First-principles data

Ni3Co3Ge2Si4 (Pm, #6)
functional: DFT-r2SCAN
cell volume per atom: 11.7 Å³ per atom

InCuSbTe4 (Imma, #74)
functional: r²SCAN+D4
average DOS within approximately ±0.4 eV of the Fermi level: 0.524 states/eV per atom

PtZrS4 (P2/m, #10), (100) plane strained biaxially by +2%
functional: r²SCAN+D3(BJ)
electron band mass: 0.47 m0

TiPt2Si6 (P-3m1)
functional: vdW-DF-C09
average DOS within approximately ±0.2 eV of the Fermi level: 0.414 states/eV per atom

UMn2Sn2 (I4/mmm)
functional: PET-OMat-S (machine-learned potential)
remark: not the ground state; doubtful: it relaxed to a cell whose proportions differ from the given one's by over 8%
cell volume per atom: 21.7 Å³ per atom

Ru7Co (Fm-3m), +0.8% biaxial strain in the (001) plane
functional: DFT-PBEsol
average DOS within approximately ±0.2 eV of the Fermi level: 1.068 states/eV per atom
total energy per atom referenced to zero strain: 2.894 meV atom⁻¹
⟨σ∥⟩ (tension positive): 4.312 GPa

Al4GaN2As3 (I-4m2, #119), at 6 gigapascals
functional: DFT-r2SCAN
volumetric change: -5.091 %

lutetium(III) selenide (R-3m, #166), in the unit cell of Lu2S3
functional: rev-vdW-DF2
direction-averaged hole mass mh (harmonic mean): 0.397 m0
median ħω of optical transitions: 4.268 eV

Pt2AgCuAl6 (P3m1)
functional: DFT-PBEsol
cell volume per atom: 16.0 Å³ per atom

alpha-tetrafluoromethane (C2/c, #15)
functional: r²SCAN+rVV10
calculated smallest valence-to-conduction band gap at the same k-point: 10.58 eV

zinc-blende beryllium selenide (F-43m, #216)
functional: DFT-PBEsol
cell volume per atom: 16.9 Å³ per atom

ScRhSnAl4 (P4/mmm), +1% biaxial strain in the (100) plane
functional: SevenNet-l3i5 (machine-learned potential)
cell volume per atom: 18.4 Å³ per atom

Ru4Hf3Sb (R-3m, #166)
functional: DFT-r2SCAN
heat of formation: -0.71 eV/atom

PbGe3Te4 (Pm, #6)
functional: DFT-r2SCAN
energy relative to the R3m ordering: -10.70 meV atom⁻¹

AlIn3NAs3 (P3m1, #156), (0001) plane strained biaxially by +1.2%
functional: DFT-r2SCAN
cell volume per atom: 24.0 Å³ per atom

Ga2Al2BP5 (R3m, #160), R3m ordering, 43% unlike pairs
functional: DFT-PBEsol
calculated energy band gap: 0.85 eV

Sn2CoCu4Ag (Pmm2, #25)
functional: optPBE-vdW
average DOS within approximately ±0.2 eV of the Fermi level: 0.593 states/eV per atom
spin polarisation in the vicinity of the Fermi level: -34.98 %
highest spin magnetic moment among all atomic sites: 0.812 μB

SnMgLi2 (F-43m, #216)
functional: MS0
cell volume per atom: 19.1 Å³ per atom

CrTi4CN4 (I4mm, #107)
functional: DFT-PBEsol
average DOS within approximately ±0.2 eV of the Fermi level: 0.356 states/eV per atom
spin polarisation in the vicinity of the Fermi level: -5.45 %
highest spin magnetic moment among all atomic sites: 2.264 μB

TaI3Br (C2/m)
functional: DFT (LDA)
bulk modulus B0: 24 GPa

Sr2ZrNi3Sb4 (P-4m2)
functional: DFT-HSE06
cell volume per atom: 22.4 Å³ per atom

Ru8Pt (I4/mmm, #139)
functional: PET-OMat-S (machine-learned potential)
remark: without LO-TO splitting
top zone-centre optical mode: 236 cm-1

CrMn3Ni2 (Amm2), at 4 GPa
functional: DFT-r2SCAN
cell volume per atom: 10.4 Å³ per atom

Cu2TeI6 (R-3, #148)
functional: rVV10
lowest q = 0 optical phonon frequency ν_opt (minus sign if imaginary): 30.56 cm-1

InScY6N8 (P2/m, #10), (100) plane strained biaxially by -1%
functional: PET-MAD-S 1.6 (machine-learned potential)
total energy per atom referenced to zero strain: 2.906 meV atom⁻¹
⟨σ∥⟩ (tension positive): -3.407 GPa

HfCdF6 (P4/mmm, #123), (001) plane strained biaxially by -0.75%
functional: SevenNet-0+D3(BJ) (machine-learned potential)
cell volume per atom: 20.6 Å³ per atom

In3Pt2 (P-3m1, #164), -1% uniaxial strain parallel to [11-20]
functional: SevenNet-0 (machine-learned potential)
cell volume per atom: 20.9 Å³ per atom

Pt3RhCoLa (Imma, #74)
functional: DFT-HSE06
remark: not the ground state
cell volume per atom: 18.0 Å³ per atom

Ta2CuSb3 (P-4m2, #115)
functional: DFT-HSE06
calculated energy band gap: 0.00 eV

chlorine (Cmce, #64), at 1.5 gigapascals
functional: DFT (LDA)
cell volume per atom: 20.5 Å³ per atom
measured: Cl (Cmce) at ambient pressure: volume 27.53 Å³/atom (22 K, diffraction)

Li3Mg4Ge (R-3m, #166)
functional: DFT-PBEsol
heat of formation: -0.12 eV/atom

Pb4S2SeTe (P3m1, #156)
functional: DFT-r2SCAN
remark: without LO-TO splitting
top zone-centre optical mode: 220 cm-1